Computed values

- AgGa4Ir3La2 [P-4m2, #115], neutral La-on-Ga antisite (site 2 of 3), 30-atom cell: r²SCAN mean outward shift of the defect site's first shell of neighbours 0.175 Å, largest shift of a host atom 0.312 Å
- Sc8Te [P-62m], neutral Sc vacancy (11-fold site), 27-atom cell, Sc-rich: GGA-PBEsol defect formation energy 1.87 eV
- AgCuCdSiTe4 [I-4], Au substituting for Cd, 1 in 5: AM05 (remark: doubtful: it includes the strain energy of another functional's geometry) substitution energy 0.82 eV
- AuNiSn2 [Pmmn, #59]: GGA-PBEsol density of states within about 0.2 eV of the Fermi level 0.421 states/eV per atom, shear modulus (Hill average) 25.67 GPa, Young's modulus (Hill average) 70.86 GPa, Poisson's ratio (Hill average) 0.381, longitudinal speed of sound in a polycrystal 3.569 km/s, transverse speed of sound in a polycrystal 1.567 km/s
- CuIr4 [I4/m, #87], (101) face, 9.6 Å film: vdW-DF-cx (remark: doubtful: it includes the strain energy of another functional's geometry) surface energy 3.73 J/m2
- In2Ni3PdZr2 [P-4m2, #115], neutral Zr-on-In antisite, 32-atom cell: HISS density of states within about 0.4 eV of the Fermi level 0.452 states/eV per atom
- full-Heusler HfNi2Sn [Fm-3m], (110) surface, 11.0 Å film: HSE density of states within about 0.2 eV of the Fermi level 0.428 states/eV per atom
- LaNi2Al5 [Immm], (010) surface, 14.0 Å film: HSE12s+SOC (remark: doubtful: it includes the strain energy of another functional's geometry) surface energy 1.70 J/m2
- Pb8Bi4I3Br [R-3m]: GGA-PBEsol density of states within about 0.4 eV of the Fermi level 0.090 states/eV per atom, energy of mixing from Pb2BiI and Pb2BiBr in the R-3m structure 3.278 meV/atom
- AgInMgSe3 [Cm, #8], (010) face, 4.2 Å film: LAK ionization energy 5.91 eV
- LaN4NiZr2 [Cmcm, #63], Ni-site Co, 1 in 4: GGA-PBEsol density of states within about 0.4 eV of the Fermi level 0.382 states/eV per atom, spin polarisation near the Fermi level -2.59 %, net spin moment of the cell 1.175 μB, largest spin moment on one atom 0.938 μB
- AgKPRb [P21/m, #11]: DSH calculated widest gap near the Fermi level 2.385 eV, calculated gap between filled and empty levels 2.385 eV
- Cd2Pb2Se5Sn [R-3m, #166]: HSE calculated smallest direct gap 0.929 eV
- SrAl2S4 [Cccm], Sn substituting for Al, 1 in 12: r²SCAN substitution energy 3.40 eV
- Ag4Zn [C2/m, #12], (100) face, 9.5 Å film: HSE density of states within about 0.2 eV of the Fermi level 0.248 states/eV per atom
- Cu3FeO6 [Cmmm, #65]: HSE (remark: not the ground state) largest spin moment on one atom 3.566 μB
- BaOSb2Sr3 [I4mm, #107]: GGA-PBEsol elastic constant C33 60.17 GPa, elastic constant C44 21.39 GPa, Poisson's ratio (Hill average) 0.236, longitudinal speed of sound in a polycrystal 3.851 km/s, transverse speed of sound in a polycrystal 2.263 km/s, elastic Debye temperature 237.9 K
- lead metastannate [R-3, #148]: HSE (remark: doubtful: it relaxed to a cell whose proportions differ from the given one's by over 8%) volume 19.3 Å³/atom; vs measured: PbSnO3 (Fd-3m): volume = 15.39 Å³/atom (diffraction)
- Fe5Ni [P-1, #2]: PBEsol+DMFT largest lasting moment of a d shell in the paramagnet 2.072 μB, largest instantaneous moment of a d shell 2.501 μB
- CrPd6Pt [P4/mmm, #123], Pt-site Ga, 1 in 4: r2SCAN+SOC density of states within about 0.4 eV of the Fermi level 1.196 states/eV per atom, largest spin moment on one atom 3.513 μB, largest orbital moment on one atom, in size 0.077 μB
- FeAsO4 [Pmn21]: PBEsol+U (remark: not the ground state) largest spin moment on one atom 4.170 μB; vs measured: FeAsO4 (P21/c): ordered moment = 4.01 μB (for Fe, 4.2 K, time-of-flight neutron powder diffraction)
- AgCl5K4 [I4, #79], (100) face, 19.1 Å film: GGA-PBEsol (remark: doubtful: this method may have relaxed the cell to another structure than the given one) electron affinity 2.02 eV
- Sn2Te3 [Pnma], sheet, 2 layers: vdW-DF3-opt2 calculated band gap 0.00 eV
- Mg4SrZn [Pmma, #51], neutral Sr-on-Mg antisite (next to 8 Mg, 2 Sr and 2 Zn), 24-atom cell: HSEsol density of states within about 0.4 eV of the Fermi level 0.423 states/eV per atom
- Al6PAs5 [C2], (100) surface, 12.0 Å film: r2SCAN+D3(BJ) (remark: doubtful: it includes the strain energy of another functional's geometry) surface energy 1.00 J/m2
- Br3LiSn [P21/m, #11]: PET-OMat-S (machine-learned potential) volume 33.8 Å³/atom
- As2GaNi7 [I4/mmm, #139], (100) face, 3.6 Å film: r²SCAN (remark: doubtful: the cells may differ in a second way, such as a distortion that only some of them made, so their differences needn't come from the stated change) surface energy 1.68 J/m2
- InNTi3 [Pm-3m, #221], N-site Cl, 11.1% Cl: GGA-PBEsol lattice constant a 4.184 Å, mean distance from the doped site to its 6 nearest neighbours 2.283 Å, change in volume per atom 2.609 %
- PdNi2Sn4 [C2/m], (110) surface, 11.6 Å film: HSE (remark: doubtful: it includes the strain energy of another functional's geometry) surface energy 1.13 J/m2
- Cr2MnO8Sr [P-3, #147], Cr-site vanadium, 1 in 6: AM05 (remark: not the ground state) calculated gap between filled and empty levels 0.000 eV
- Ti2ZnAl3 [P63/mmc], (10-10) surface, 8.9 Å film: HSE (remark: doubtful: it includes the strain energy of another functional's geometry) surface energy 1.77 J/m2
- In2Te [C2/m, #12], (010) face, 10.9 Å film: HSE density of states within about 0.2 eV of the Fermi level 0.283 states/eV per atom